Formula & Symmetry & System & Method & Remark & Result & lab value \\
\hline
BaHgO2 & R-3m & +0.8% uniaxial strain along [1-100] & GGA-PBE & - & conduction-band effective mass 0.58 m_e & - \\
Au2SrSnO4 & P-3m1 & +1.2% biaxial strain in the (10-10) plane & SevenNet-l3i5 (machine-learned potential) & - & atomic volume 18 A^3/atom & - \\
Ni₇Al₂Ge₂ & P6̄m2, #187 & - & GGA-PBEsol & - & formation energy per atom -0.4 eV/atom & - \\
AgCo₃ & Pm3̄m, #221 & using the RhCo₃ cell parameters & r²SCAN & - & total magnetic moment per atom 1.4 μB/atom & - \\
BaO & P6₃/mmc, #194 & - & DFT-LDA & - & atomic volume 24 A^3/atom & - \\
FeNiB2 & Amm2 & +2% uniaxial strain along [010], other dimensions held & r²SCAN & - & computed band-gap energy 0.0 eV & - \\
HfZr2VN4 & Pmm2 & -2.4% uniaxial strain along [010] & PET-OMat-S (machine-learned potential) & - & ΔE vs. the undeformed cell 10.20 meV atom⁻¹; longitudinal stress in uniaxial tension (+) or compression (−) -12.37 GPa & - \\
MgCd₂HgTe₄ & Pm, #6 & - & DFT-LDA & without LO-TO splitting & highest-frequency Γ mode without LO–TO splitting 257 1/cm & - \\
Cd₅S₃Se₂ & R3m, #160 & at a pressure of 2 GPa & PET-OMat-S (machine-learned potential) & - & atomic volume 27 A^3/atom & - \\
Bi₂O₂Te & I4/mmm, #139 & - & PW91 & - & atomic volume 21 A^3/atom & - \\
Hg2SSe & P-4m2 & +0.5% uniaxial strain along [001] & PET-MAD-S 1.6 (machine-learned potential) & without LO-TO splitting & highest-frequency Γ mode without LO–TO splitting 218 1/cm & - \\
Li2BiGaO4 & P-3m1 & - & GGA-PBEsol & without LO-TO splitting & highest-frequency Γ mode without LO–TO splitting 900 1/cm & - \\
Gd₄Pd₄Ga₂Si & C2/c, #15 & - & PBE+U & - & largest single-site spin moment (m_max) 6.980 μB & - \\
SnGeSeTe & Pm, #6 & at a pressure of 1.5 GPa & GW (G₀W₀@PBE) & - & computed band-gap energy 0.2 eV & - \\
BaSr2Ru3O9 & P4/mmm & - & GGA-PBEsol & - & atomic volume 12 A^3/atom & - \\
BiSb₃Se₃Te₃ & R3m, #160 & +0.8% axial strain in the [100] direction & PET-MAD-S 1.6+D3(BJ) (machine-learned potential) & - & atomic volume 30 A^3/atom & - \\
cubic perovskite PbSnO₃ & Pm3̄m, #221 & - & PBE0 & - & computed minimum direct band gap 4.384 eV & PbSnO3 (Fd-3m): band gap 2.8 eV (powder, UV-vis diffuse reflectance) \\
TaNb₂N₃ & P6̄2m, #189 & - & GGA-PBEsol & - & electronic density of states near the Fermi level (within about 0.4 eV) 0.200 states/eV per atom & - \\
Ti₃NbCo₁₂ & Cmmm, #65 & (010)-plane biaxial strain: -2.25% & PET-OMat-S (machine-learned potential) & - & ΔE vs. the undeformed cell 14.58 meV atom⁻¹; mean in-plane normal stress in the tension-positive convention -9.330 GPa & - \\
wurtzite ZnO & P63mc & +0.75% uniaxial strain along [11-20] & PET-OMat-S+D3(BJ) (machine-learned potential) & - & lowest zone-center optical phonon frequency (negative if imaginary) 95.62 1/cm & - \\
CaMg₇Ge₄ & P4̄3m, #215 & - & PET-OMAD-S+D3(BJ) (machine-learned potential) & - & incompressibility 53 GPa & - \\
AlScO₃ & P3m1, #156 & at a pressure of 4.5 GPa & HSE & - & computed band-gap energy 5.5 eV & - \\
La₃FeAl₂O₉ & P4/mmm, #123 & - & GGA-PBEsol & - & atomic volume 11 A^3/atom & - \\
Ag₂InAlO₄ & P1̄, #2 & P1̄ atomic arrangement & GGA-PBE & - & formation energy per atom -1.5 eV/atom & - \\